DFT results

KBrF4 in I4/mcm
functional: DD-r²SCANH with spin-orbit coupling
calculated VBM–CBM gap: 7.93 eV

KAuO2 in Immm
functional: r²SCAN+rVV10
mean atomic volume: 18.1 Å^3/atom
expt.: KAuO2 (Pmmm): volume 15.75 Å³/atom (diffraction)

Cr₃Si₁₁O₁₆Se₉ in P3̄m1
functional: r²SCAN+rVV10
bulk elastic modulus: 50 GPa

Ba₂NiTeO₆ in Fm3̄m
functional: DFT-r2SCAN
mass density: 6.94 g/cm³
formation energy with respect to competing phases: 12 meV atom⁻¹
cohesive energy E_c: 4.91 eV per atom

Cs₂Li₂SiO₄ in P1̄
functional: G0W0 with the Bethe-Salpeter equation (from r²SCAN)
energy of the lowest-lying direct excitonic state at the G₀W₀+BSE level: 6.14 eV
calculated binding energy of the exciton associated with the optical gap: 0.82 eV

Cs₂LiLaAs₂ in Ibam
functional: DFT-r2SCAN
mass density: 4.26 g/cm³
formation energy with respect to competing phases: 71 meV atom⁻¹
cohesive energy E_c: 3.03 eV per atom

ScHTe in P6̄m2
functional: r²SCAN+rVV10
net magnetization: 0.00 Bohr magnetons per atom

LaOBr in P4/nmm
functional: DD-r²SCANH with spin-orbit coupling
minimum direct energy gap less the fundamental gap with the dielectric-dependent hybrid DD-r²SCANH: 0.00 eV

Cr(OH)F₂·H₂O in Cmc2₁
functional: r²SCAN+U+rVV10
net magnetization: 0.00 Bohr magnetons per atom

Mn2TaMoO6 in R3
functional: r²SCAN+U
calculated VBM–CBM gap: 3.15 eV

AgTaO₃ in R3̄
functional: DFT-PBEsol
E_form: -2.00 eV per atom

Rb₂Pd₃F₁₂ in P4̄
functional: DFT-r2SCAN
highest magnetic moment on any atom: 1.30 Bohr magnetons
J_s: 0.00 T
absolute value of the spin polarization at E_F: 0.0 %
energy by which FM order is favored over the best competing order: -20 meV per magnetic atom

Al₂SiO₄F₂ in Fdd2
functional: DFT-r2SCAN
mean atomic volume: 9.8 Å^3/atom
expt.: Al2SiO4F2 (Pnma): volume 9.60 Å³/atom (diffraction)

delafossite CuAlO₂ in R3̄m
functional: DFT-HSE06
calculated VBM–CBM gap: 3.49 eV

Ta₂GaC MAX phase
functional: DFT-r2SCAN
mass density: 12.99 g/cm³
formation energy with respect to competing phases: -13 meV atom⁻¹
density of states at the Fermi level: 0.37 per eV per atom
expt.: density 13.01 g/cm³ (X-ray diffraction)

LiCrF4 in P2/c
functional: r²SCAN+U
E_form: -3.09 eV per atom